{"compound": "WC-type TaC", "space_group": "P-6m2", "system": "at 3 GPa", "method": "PBEsol", "volume per atom [Å³ per atom]": 11, "expt.": "TaC (Fm-3m) at ambient pressure: volume 11.04 Å³/atom (diffraction)"}